DFT results

With DFT-PBEsol, we obtain for cubic In<sub>2</sub>Si<sub>2</sub>O<sub>7</sub> [Fd-3m, No. 227] (+5.4% [001]/[110] shear strain) a computed band gap E<sub>g</sub> of 1.96 eV.
Calculations on Ruddlesden-Popper Sr<sub>2</sub>SnO<sub>4</sub> [I4/mmm, No. 139] with DFT-PBEsol yield an atomic volume of 14.8 Å3/atom.
Calculations on tetragonal Ba<sub>2</sub>HfTaO<sub>6</sub> [P4/mmm, No. 123] (+2% biaxial strain parallel to (110)) with BEEF-vdW yield an atomic volume of 14.9 Å3/atom.
Calculations on tetragonal MnAlSi [P4/nmm, No. 129] with PET-OMat-S (machine-learned potential) (remark: without LO-TO splitting) yield a maximum zone-center phonon frequency (no LO-TO splitting) of 417 cm-1.
With PET-OMAD-S (machine-learned potential), we obtain for monoclinic Ge<sub>2</sub>Sn<sub>3</sub>C<sub>3</sub> [Pm, No. 6] (+1.5% strain along the [100] axis, no transverse cell relaxation) an energy difference ΔE with respect to the unstrained lattice of 1.941 meV/atom and a uniaxial stress σ (positive in tension) of 2.312 GPa.
With DFT (r2SCAN), we obtain for tetragonal NbMnGa [I4mm, No. 107] (remark: doubtful: it relaxed to a cell whose proportions differ from the given one's by over 8%) a formation energy from the elements of -0.14 eV per atom.
Calculations on hexagonal Sc<sub>4</sub>C<sub>2</sub>SbAs [P-6m2, No. 187] (-1% biaxial strain parallel to (11-20)) with DFT (r2SCAN) yield a strain along the (11-20) plane normal of 0.997 %.
Calculations on tetragonal SrAg<sub>6</sub>As<sub>2</sub> [P4/mmm, No. 123] with DFT (LDA) yield a DOS within ~0.2 eV of E<sub>F</sub> of 0.330 states/eV per atom.
Calculations on orthorhombic F [Fmmm, No. 69] with HSE06+D3 yield an atomic volume of 15.9 Å3/atom.
With mBEEF, we obtain for rhombohedral Ti<sub>3</sub>MnS<sub>6</sub> [R-3, No. 148] (remark: doubtful: it includes the strain energy of another functional's geometry) a formation energy from the elements of -1.32 eV per atom.
With AM05, we obtain for tetragonal Ge<sub>2</sub>Si [I4/mmm, No. 139] (starting model isostructural with MoSi<sub>2</sub>) an atomic volume of 17.1 Å3/atom.
Calculations on orthorhombic Ti<sub>2</sub>Mo<sub>2</sub>CN [Imm2, No. 44] (-3% biaxial strain parallel to (100)) with DFT-PBEsol yield an atomic volume of 11.9 Å3/atom.
With DFT (r2SCAN), we obtain for SmLuSi [I4/mmm] (on the lattice of SmScSi) a total magnetic moment per atom of 2.04 Bohr magnetons per atom.
With r²SCAN+rVV10, we obtain for tetragonal Ta<sub>3</sub>Pb [I-42m, No. 121] a DOS within ~0.4 eV of E<sub>F</sub> of 0.526 states/eV per atom.
With rev-vdW-DF2, we obtain for monoclinic Al<sub>2</sub>STe<sub>2</sub> [C2/m, No. 12] a formation energy from the elements of -0.66 eV per atom.
Calculations on orthorhombic CoAlSn [Pnma, No. 62] (with the lattice vectors of CoAlGe) with DFT-PBEsol yield a DOS within ~0.4 eV of E<sub>F</sub> of 0.500 states/eV per atom.
With DFT-PBEsol, we obtain for monoclinic LaAlTiO<sub>5</sub> [C2/c, No. 15] (remark: doubtful) a directional harmonic mean hole mass ⟨1/m<sub>h</sub>*⟩⁻¹ of 3.341 mₑ.
With DFT (r2SCAN), we obtain for orthorhombic VPdAu [Pmmm, No. 47] (+2% strain along the [001] axis, no transverse cell relaxation) a DOS within ~0.2 eV of E<sub>F</sub> of 0.723 states/eV per atom, an energy difference ΔE with respect to the unstrained lattice of 5.321 meV/atom and a uniaxial stress σ (positive in tension) of 5.600 GPa.
Calculations on NbAu2 [P6/mmm] (-4.5% biaxial strain in the (11-20) plane) with DFT (r2SCAN) yield a DOS within ~0.2 eV of E<sub>F</sub> of 0.288 states/eV per atom, an energy difference ΔE with respect to the unstrained lattice of 97.89 meV/atom and a mean in-plane stress σ<sub>∥</sub> (positive = tensile) of -22.59 GPa.
Calculations on orthorhombic B<sub>3</sub>AlNP<sub>3</sub> [Amm2, No. 38] with GAM yield an atomic volume of 11.7 Å3/atom.
With DFT (r2SCAN), we obtain for rhombohedral ordered GeS<sub>0.25</sub>Te<sub>0.75</sub> [R3m, No. 160] a formation energy from the elements of -0.05 eV per atom.
Calculations on orthorhombic C<sub>14</sub>H<sub>8</sub>Se<sub>2</sub> [Pbca, No. 61] with HSE06+D3 yield an atomic volume of 11.9 Å3/atom. When it is measured, the volume is 11.95 Å³/atom (293 K, diffraction).
Calculations on orthorhombic Ir<sub>2</sub>NiCuAl<sub>4</sub> [Amm2, No. 38] with DFT (LDA) (remark: doubtful: it includes the strain energy of another functional's geometry) yield a formation energy from the elements of -0.75 eV per atom.
With r²SCAN+D3(BJ), we obtain for rhombohedral ordered Ti<sub>0.75</sub>Zr<sub>0.25</sub>S<sub>2</sub> [R-3m, No. 166] a formation energy from the elements of -1.62 eV per atom.
Calculations on cubic Ta<sub>7</sub>Fe [Im-3m, No. 229] with PET-OMat-S (machine-learned potential) yield a bulk elastic modulus of 186 GPa.
With SevenNet-l3i5 (machine-learned potential), we obtain for hexagonal Co<sub>3</sub>N (-1.6% biaxial strain parallel to (10-10)) an energy difference ΔE with respect to the unstrained lattice of 2.479 meV/atom and a mean in-plane stress σ<sub>∥</sub> (positive = tensile) of -2.450 GPa.
Calculations on orthorhombic GaAlS<sub>3</sub> [Cmc2<sub>1</sub>, No. 36] with PBE0 yield a computed minimum direct band gap of 4.438 eV.
Calculations on La2O3 [Pnma] (+1% biaxial strain in the (100) plane) with optB88-vdW yield a computed band gap E<sub>g</sub> of 2.53 eV. When unstrained La2O3 (hexagonal, P-3m1) is measured, the band gap is 5.8 eV.
Calculations on trigonal Sr<sub>3</sub>Ga<sub>3</sub>Ge<sub>2</sub>NbO<sub>14</sub> [P321, No. 150] with MACE-MPA-0 (machine-learned potential) (remark: without LO-TO splitting) yield a maximum zone-center phonon frequency (no LO-TO splitting) of 757 cm-1.
Calculations on tetragonal Ru<sub>2</sub>NiSnSi<sub>2</sub> [P4/mmm, No. 123] with DFT-PBEsol yield an atomic volume of 13.4 Å3/atom.
Calculations on RePt5 [P-62m] with AM05 yield a DOS within ~0.2 eV of E<sub>F</sub> of 1.257 states/eV per atom.
Calculations on rhombohedral Li<sub>3</sub>TeS<sub>3</sub>F [R3m, No. 160] with hybrid DFT (HSE06) yield an electron effective mass of 0.45 mₑ.